First-principles data

Calculations on rhombohedral CaB2SnO6 (R-3) with PET-OMAD-S (machine-learned potential) (remark: without LO-TO splitting) yield an ω_max(Γ) of 1212 cm^-1.
With SCAN, we obtain for Heusler ScCu2Ga (Fm-3m) a density of states within about 0.2 eV of the Fermi energy of 0.317 states/eV per atom and an average band velocity magnitude at EF of 6.424 10⁵ m/s.
With PBEsol, we obtain for tetragonal CuAl3 (I4/mmm) a ρ0λ within the basal plane of 5.920 10⁻¹⁶ Ω m² and a ρλ figure of merit for c-axis transport of 6.672 10⁻¹⁶ Ω m².
Measurements on unstrained OsO2 (P42/mnm) find a volume of 10.75 Å³/atom (diffraction). With PBEsol, we obtain for rutile osmium(IV) oxide (+2% biaxial strain in the (001) plane) an average volume per atom of 10.8 Å³ per atom.
As measured, CaWO4 (tetragonal, I41/a) has a Poisson's ratio of 0.293 (295 K, Hill average of single-crystal elastic constants), a longitudinal speed of sound of 4.553 km/s (295 K, Hill average of measured adiabatic single-crystal elastic constants), a transverse speed of sound of 2.472 km/s (293 K, Hill average of single-crystal elastic constants) and a Debye temperature of 349.1 K (293 K, from elastic constants, Hill average of measured adiabatic single-crystal elastic constants). Calculations on CaWO4 (I41/amd) with PBEsol yield a C33 of 147.7 GPa, a C44 of 21.15 GPa, a Hill-averaged Poisson ratio of 0.346, an aggregate compressional wave velocity VP of 4.648 km/s, a transverse sound velocity vt of the polycrystalline aggregate of 2.253 km/s and an elastic-constant Debye temperature TD of 305.8 K.
With optB88-vdW, we obtain for hexagonal HfTaC2 (P-6m2) a density of states within about 0.2 eV of the Fermi energy of 0.286 states/eV per atom and an average band velocity magnitude at EF of 6.066 10⁵ m/s.
Calculations on K4BeP2 (R-3m) with SCAN (remark: doubtful: it includes the strain energy of another functional's geometry) yield an enthalpy of formation of -0.52 eV per atom.
With PBEsol, we obtain for cubic hafnium oxysulfide (P2_13) an incompressibility of 154 GPa.
With r2SCAN+D3(BJ), we obtain for L12 Ag3Au (Pm-3m) (on the lattice of Ag3In) a density of states within about 0.2 eV of the Fermi energy of 0.270 states/eV per atom and an average band velocity magnitude at EF of 10.70 10⁵ m/s.
Calculations on trigonal lithium zirconium nitride (P-3m1) (-1.6% biaxial strain in the (0001) plane) with PBEsol yield a strain component in the direction normal to (0001) of 0.938 %.
As measured, BaS (Fm-3m) has a smallest direct gap of 3.94 eV (NaCl type, single crystal, 2 K, direct gap at X point). Calculations on rock-salt barium monosulfide (Fm-3m) with GW (G0W0@PBEsol) yield a theoretical smallest valence-to-conduction band gap at the same k-point of 3.622 eV.
With PBE, we obtain for NaInSe2 (R-3m) (+1.2% biaxial strain in the (0001) plane) an elastic strain energy of 2.083 meV per atom and a direction-averaged in-plane stress σip (positive for tension) of 1.083 GPa.